## PbMnWO6 in P312, no. 149, ↑↓↑↓ spin order
PBEsol results
largest spin moment on one atom: 2.678 μB
energy relative to the parallel start: -4.796 meV per Mn atom

## YUO4 in I4_1/amd, no. 141
SevenNet-0 (machine-learned potential) results
remark: without LO-TO splitting
top optical phonon: 566 cm-1

## Ta3Ru2CN4 in P3m1, no. 156
r2SCAN+SOC results
energy of formation: -0.4 eV/atom

## IrMgIn3 in Pm-3m
HSE06 results
remark: doubtful: it includes the strain energy of another functional's geometry
energy of formation: -0.1 eV/atom

## PbTe in P63/mmc
PBEsol0 results
theoretical band gap: 1.0 eV
expt.: PbTe (rock salt, Fm-3m): band gap = 0.19 eV (4 K, earlier experiment)

## TlGeTe3 in P21/m
HSE06 results
density of states within about 0.2 eV of the Fermi level: 0.264 states/eV per atom

## ordered GaP0.875As0.125 in Fmm2, no. 42
PBEsol results
remark: doubtful
mean electron mass: 0.40 m_e

## Ta5Mn4Co in P4/mmm, no. 123
PBEsol results
density of states within about 0.2 eV of the Fermi level: 0.425 states/eV per atom
spin polarisation near the Fermi level: 14.22 %
largest spin moment on one atom: 1.172 μB

## fluorite calcium fluoride, uniaxial strain ε = +0.5% along [111]
MACE-MPA-0 (machine-learned potential) results
energy relative to the unstrained cell: 0.070 meV/atom
uniaxial stress, positive in tension: 0.319 GPa

## AlGaP2Te4Se4 in P1, no. 1
HISS results
theoretical band gap: 1.7 eV

## Co2NiGeSi2 in P4/mmm, no. 123
LDA results
theoretical band gap: 0.0 eV

## Ru2AgNiAl4 in P4mm
BLYP+SOC results
theoretical band gap: 0.0 eV

## Eu4Sn3S2Te5 in Cm, no. 8
PBEsol results
volume: 30 Å³/atom

## cadmium aluminate (CdAl2O4) in P2_1/m, no. 11
AM05 results
remark: doubtful
hole mass (harmonic mean over directions): 0.921 m_e

## Cr2NiAu in P4/mmm, no. 123, uniaxial strain ε = +2.4% along [110]
r²SCAN results
net moment: 0.0 μB/atom

## carbon disulfide (CS2) in Cmce, no. 64
M11 results
theoretical band gap: 8.6 eV

## TiMnTe4 in C2/m, no. 12, -1.6% biaxial strain parallel to (100)
PBEsol+DMFT results
largest lasting moment of a d shell in the paramagnet: 3.325 μB
largest instantaneous moment of a d shell: 3.521 μB

## Gd4PtHg2Ga in Pmmm, no. 47, uniaxial strain ε = -2.25% along [010]
r²SCAN results
volume: 24 Å³/atom

## TiPtPb in F-43m, no. 216
AM05 results
volume: 21 Å³/atom

## ZnMn2TiO6 in R3
r²SCAN results
lowest optical phonon at the zone centre (negative if imaginary): 129.8 cm⁻¹

## ordered TiS0.5Se1.5 in Pm, no. 6
r2SCAN+rVV10 results
mean distance from the Ti site to its 6 nearest neighbours: 2.520 Å

## Ba3FeSn2O9 in P-3m1, no. 164, uniaxial strain ∥ [11-20]: +1.6%, transverse dimensions constant
HSE06 results
net moment: 0.3 μB/atom

## Lu2SSe2 in Immm, no. 71, uniaxial strain ε = +2% along [001]
SCAN results
theoretical smallest direct gap: 1.783 eV

## Rb3K2LiAs2 in R-3m, no. 166
WC results
mean electron mass: 0.12 m_e